Simulation summary

Zn2SiO4-III (space group Pnma), +4.5% shear deformation between [001] and [010]
functional: rigid-ion Morse (force field)
total energy per atom referenced to zero strain: 2.894 meV/atom
shear stress σs: 1.679 GPa

calcite CaCO3 (space group R-3c), +1.5% biaxial strain in the (10-10) plane
functional: PET-MAD-S 1.6 (machine-learned potential)
atomic volume: 12.5 Å^3/atom
measured: unstrained CaCO3 (R-3c): volume = 12.23 Å³/atom (298 K, diffraction)

Bi2Pd (space group Fm-3m)
functional: revTPSS
N(E) within ~0.2 eV of EF: 0.336 states/eV per atom
⟨vF⟩: 8.581 10⁵ m/s

tetragonal Ta2MoPd (space group P4/mmm)
functional: PET-MAD-S 1.6 (machine-learned potential)
ΔEf: -0.26 eV per atom

CsRbAuF6 (space group Cm), +3% biaxial strain in the (010) plane
functional: PET-MAD-S 1.6 (machine-learned potential)
lowest Γ-point phonon frequency excluding acoustic modes (imaginary reported as negative): 56.01 cm⁻¹

trigonal KRhSe2 (space group P-3m1)
functional: DFT-r2SCAN
theoretical density: 5.385 g cm⁻³
⟨dNN⟩: 2.716 Å
lattice parameter a: 3.835 Å
lattice constant c: 7.263 Å
average nearest-neighbor distance at the 8-coordinate K site: 3.358 Å

rhombohedral Ca2MgN6C6O6 (space group R-3)
functional: r2SCAN+D3(BJ)-ATM
average electronic part of the relative permittivity: 3.330
direction-averaged n(0): 1.825
double refraction (ne − no): -0.314

tetragonal AgHg2InSe4 (space group I-42m)
functional: DFT (LDA)
ΔEf: -0.29 eV per atom

monoclinic FrRbAg2TeSe (space group C2/m)
functional: SG4
ΔEf: -0.57 eV per atom

tetragonal YZr2Rh3 (space group P4/mmm)
functional: DFT-r2SCAN
calculated band gap Eg: 0.00 eV

tetragonal Cd4HgTe5 (space group I-4)
functional: PET-OMAD-S (machine-learned potential)
incompressibility: 40 GPa

β-WB, +1% [001] uniaxial strain
functional: PET-MAD-S 1.6 (machine-learned potential)
atomic volume: 10.4 Å^3/atom
measured: unstrained WB (I41/amd): volume = 10.27 Å³/atom (diffraction)

GaBP2 (space group R3m), +1.5% biaxial strain in the (10-10) plane
functional: DFT-r2SCAN
atomic volume: 16.2 Å^3/atom

CsKWO2F4 (space group Cm), +1.5% biaxial strain in the (001) plane
functional: DFT-HSE06
calculated band gap Eg: 4.68 eV

NiAs-type MgTe
functional: DFT-PBEsol
relative energy vs. the R3m polymorph: -18.95 meV/atom

triclinic Mg2Zn3CdS2Se4 (space group P1), under biaxial strain of -4.5% in the (100) plane, other dimensions fixed
functional: DD-RSH-CAM
calculated direct gap Eg,dir: 3.732 eV